| compound | space group | system | method | remark | result | observed |
|---|---|---|---|---|---|---|
| Cu2MnSn | Ama2, no. 40 | - | PBEsol | not the ground state | cell volume per atom 14.0 Å³ per atom | Cu2MnSn (Fm-3m): volume 14.72 Å³/atom (diffraction) |
| Ca3GeS | Pm-3m, no. 221 | - | SevenNet-0 (machine-learned potential) | - | bulk modulus B 52 GPa | - |
| strontium sulfite | P21/m, no. 11 | neutral missing oxygen atom (v_O) (site 1 of 2), 30-atom supercell, referenced to the pure elements | PBEsol | - | E_form 3.63 eV | - |
| SnGe2O6 | C2 | - | PBEsol | - | formation enthalpy -1.60 eV per atom | - |
| ordered Zn0.75Cd0.25Se0.5S0.5 | Pm, no. 6 | - | revPBE+D3 | - | electron effective mass m* 0.14 m_e | - |
| Ru2GaP | P21 | (100) surface, 4.7 Å film | PBEsol | - | E_surf 2.16 J m⁻² | - |
| wurtzite AlN | P63mc | (11-20) surface, 11.0 Å film | LAK | - | VBM depth below vacuum 6.07 eV | AlN (P63mc): ionisation energy 9.5 eV (air-exposed epitaxial film, unchanged after sputter and anneal, synchrotron ARUPS) |
| O6SnSr2Ti(1 0 0) surface | I4/m, no. 87 | t_film = 11.3 Å | PBE | - | VBM depth below vacuum 6.19 eV | - |
| I2Pd5Sc | I4/mmm, no. 139 | isolated sheet, 1-layer | PBE+D3(BJ) | doubtful | DOS within ~0.2 eV of EF 0.533 states/eV per atom | - |
| Zr3C2N | P6322 | - | optB86b-vdW | - | theoretical energy gap 0.00 eV | - |
| TiCoNi2Al2 | Amm2 | (010) surface, 8.1 Å film | PBEsol | - | E_surf 2.00 J m⁻² | - |
| Bi3SbSe2Te4 | Cm, no. 8 | isolated sheet, number of layers: 2 | SevenNet-0+D3(BJ) (machine-learned potential) | - | cleavage energy Ecl 0.47 J m⁻² | - |
| Al2InO6Sc(0 1 0) surface | P21/c, no. 14 | t_film = 5.1 Å | PBE | - | average nearest-neighbour interatomic distance 1.857 Å; geometric slab thickness excluding atomic radii 4.089 Å; minimum nearest-neighbour distance 1.736 Å | - |
| HfPtSe6Sn | P3m1, no. 156 | bismuth dopant on a tin site (Bi_Sn), substitution level 1/4 | r2SCAN+rVV10 | doubtful: the moment doesn't fit the electron count, so bands are partly filled on this k-mesh | cell spin magnetic moment 0.556 μB; largest single-site spin moment (m_max) 0.034 μB | - |
| H4K2Pt(1 0 0) surface | I4/mmm, no. 139 | t_film = 5.7 Å | PBE | - | electron affinity (EA) 1.43 eV | - |
| molybdenum monoarsenide(1 1 0) surface | I41md, no. 109 | t_film = 5.9 Å | PBE | - | E_vac − EF 4.48 eV | - |
| InN3ScY | I4mm, no. 107 | neutral missing nitrogen atom (v_N) (next to 4 In, 1 Sc and 1 Y), 30-atom supercell, referenced to the pure elements | r2SCAN | doubtful: it includes the strain energy of another functional's geometry | E_form 2.31 eV | - |
| ditungsten boride | I4/mcm, no. 140 | tantalum dopant on a tungsten site (Ta_W), substitution level 1/16 | PBEsol | - | DOS within ~0.4 eV of EF 0.524 states/eV per atom | - |
| AlCoNiTi(1 1 0) surface | P4mm, no. 99 | t_film = 4.2 Å | PBE | - | DOS within ~0.2 eV of EF 0.732 states/eV per atom | - |
| SSeZr | P-3m1, no. 164 | isolated sheet, number of layers: 2 | rev-vdW-DF2 | - | electron affinity (EA) 5.42 eV | - |
| TaRuSb | F-43m | Mn substituting for Ru, 1 in 8 | r2SCAN | - | energy of substitution 1.47 eV | - |
| ordered Sn0.25Ge0.75Te(0 1 0) surface | Cm, no. 8 | t_film = 10.6 Å | PBEsol | - | average nearest-neighbour interatomic distance 2.760 Å; geometric slab thickness excluding atomic radii 8.484 Å; minimum nearest-neighbour distance 2.640 Å | - |
| BiSn | - | slab model of the (001) surface, ca. 10 Å thick, outermost tin exchanged for aluminum | PBEsol | - | E_vac − EF 4.19 eV | - |
| ordered Mg0.8Zn0.2O | R-3m, no. 166 | aluminum dopant on a zinc site (Al_Zn), substitution level 1/4 | PBE | - | a-axis lattice constant 3.028 Å; c 36.91 Å; avg. dopant–NN distance (6 neighbors) 2.011 Å; relative change in mean atomic volume 0.681 % | - |